First-principles data

Al$_7$GaN$_4$P$_4$ (R3m) by SOGGA11 → computed bandgap energy 0.00 eV
NiRhSi$_4$ (P4/mmm) by DFT-LDA → computed bandgap energy 0.00 eV
AuC$_2$Ti$_4$Zn (P$\bar{6}$m2) by AM05 → computed bandgap energy 0.00 eV
CdGeP$_2$ (P$\bar{4}$m2), at the lattice parameters of ZnGeP$_2$ by HSE06 hybrid DFT → computed bandgap energy 0.71 eV [expt.: unstrained CdGeP2 (I-42d): band gap = 1.8 eV (0 K)]
InGa3N4 (R3m) by HSE06 hybrid DFT → computed bandgap energy 1.72 eV [expt.: InGa3N4 (alloy, P63mc): band gap = 2.55 eV (film, 105 nm, 295 K, optical transmission)]
Ag$_5$Ti$_3$ (Amm2) by HSE12 → computed bandgap energy 0.00 eV
CoMo$_4$P (I422), at the lattice parameters of Ta$_4$CoP by HSE06 hybrid DFT → computed bandgap energy 0.00 eV
Al$_2$CaO$_4$ (Cmcm) by HSE06 hybrid DFT → computed bandgap energy 6.27 eV
Se$_5$SnTeW$_2$ (Cm) by HSE06 hybrid DFT → computed bandgap energy 0.58 eV
Cl$_3$IPt (C2/m) by DFT-LDA → computed bandgap energy 0.31 eV
F$_6$NaNb (Fm$\bar{3}$m), at the lattice parameters of InNbF$_6$ by GW (G0W0 from HSE06) → computed bandgap energy 11.43 eV
Al$_4$As$_4$BSb (Imm2) by HSE06 hybrid DFT → computed bandgap energy 1.06 eV